Crystal & Symmetry & System & experimental value & Theory & Remark & Result \\
\hline
cesium gold hydride (Cs$_{2}$AuH$_{5}$) & I4mm & (001) plane strained biaxially by -3%, remaining dimensions unchanged & - & TASK & - & electron effective mass m* 0.89 m_e \\
magnesium chromium oxide (MgCr$_{5}$O$_{8}$) & F$\bar{4}$3m & - & - & DFT (PBEsol) & - & magnetization M 1.14 μB/atom \\
Cu$_{2}$Co$_{2}$TeO$_{6}$ & C2/m & - & - & DFT (r2SCAN) & - & heat of formation -0.81 eV atom⁻¹ \\
hafnium arsenide (Hf$_{3}$As$_{4}$) & C2/m & - & - & SOGGA11 & - & electronic DOS in a window of about ±0.2 eV centered on the Fermi energy 0.183 states/eV per atom \\
vanadium(IV) fluoride (VF$_{4}$) & P2$_{1}$/c & AFM stacking of FM (001) layers & - & rev-vdW-DF2 & - & largest atomic spin magnetic moment 0.912 Bohr magnetons; ΔE with respect to the FM-initialized state -11.39 meV per V atom \\
C$_{4}$H$_{3}$BrN$_{2}$ & P2$_{1}$/c & under an applied pressure of 6 GPa & C4H3BrN2 (P21/c) at ambient pressure: volume = 12.61 Å³/atom (193 K, diffraction) & PET-OMat-S+D3(BJ) (machine-learned potential) & doubtful: the cell isn't fully relaxed & cell volume per atom 9.6 Å³ per atom \\
IrNi3Ag6Al2 & P3m1 & - & - & DFT (LDA) & doubtful: it includes the strain energy of another functional's geometry & heat of formation 0.12 eV atom⁻¹ \\
bismuth oxyselenide (Bi$_{2}$O$_{2}$Se) & I4/mmm & uniaxial strain ε = -1.6% along [100] & unstrained Bi2O2Se (tetragonal anti-ThCr2Si2 type, I4/mmm): electron mass = 0.17 m_e (single crystal, in the basal plane, Shubnikov-de Haas) & HLE17 & - & electron effective mass m* 0.21 m_e \\
alpha-molybdenum diboride & - & -1.5% biaxial strain parallel to (11$\bar{2}$0) & unstrained MoB2 (P6/mmm): volume = 8.27 Å³/atom (diffraction) & optB88-vdW & - & cell volume per atom 8.7 Å³ per atom \\
Ti$_{2}$MnRh$_{2}$CuGa$_{2}$ & P$\bar{4}$m2 & - & - & hybrid DFT (HSE06) & - & incompressibility 194 GPa \\
ordered Ta$_{0.5}$Nb$_{0.5}$Re$_{2}$Mo & P$\bar{4}$m2 & - & - & DFT (PBEsol) & - & heat of formation -0.06 eV atom⁻¹ \\
intermetallic Ti$_{5}$Ta & Amm2 & - & - & DFT (PBEsol) & - & cell volume per atom 16.8 Å³ per atom \\